formula, space group, system, method, remark, volume [Å³/atom], measured
orthorhombic CoFe, Pnma, -, MACE-MPA-0 (machine-learned potential), -, 11.6, CoFe (Pm-3m): volume = 11.66 Å³/atom (diffraction)
hexagonal CaLiAs, P-6m2, -, SCAN+rVV10, -, 21.3, -
monoclinic Cu2CdGeSe2Te2, C2, -0.8% biaxial strain in the (010) plane, GAM, -, 28.3, -
orthorhombic SrS3, Aea2, -2.4% biaxial strain in the (001) plane, DFT-LDA, -, 22.5, -
hexagonal Mo4HfSiN2, P-6m2, -, GGA-PBEsol, -, 13.5, -
monoclinic CrSi, P21/c, -1% uniaxial strain along [100], GGA-PBEsol, -, 11.6, unstrained CrSi (P213): volume = 12.33 Å³/atom (diffraction)
triclinic C18H12Br4, P-1, -, HSE06+D3(BJ), doubtful: the cell isn't fully relaxed, 12.7, -
BaRhIrSn2, I-4m2, +2.4% biaxial strain in the (100) plane, PET-OMAD-S (machine-learned potential), -, 23.9, -
tetragonal Ti8Ni3Ag, P4/mmm, -, r²SCAN, -, 15.1, -
tetragonal W4Ru3Co, I4/mmm, -, r²SCAN, -, 14.3, -
KNbO3, P4mm, -, vdW-DF2, -, 13.9, volume = 12.98 Å³/atom (diffraction)
C18H10Br2N2O4, P21/c, -, vdW-DF-cx, -, 11.1, "volume = 11.17 Å³/atom (298 K, diffraction)"
cubic NiAl, P213, -, MS2, -, 11.9, NiAl (Pm-3m): volume = 11.96 Å³/atom (diffraction)
cubic Cr3Co, Pm-3n, +0.8% uniaxial strain along [001], MEAM (force field), -, 12.3, -
β-TeO2, Pbca, -0.8% uniaxial strain along [001], HSE06+D3, -, 15.6, unstrained TeO2 (Pbca): volume = 15.36 Å³/atom (diffraction)
monoclinic Ba2BiSb3S8, Cm, -, r2SCAN+D3(BJ), -, 27.8, -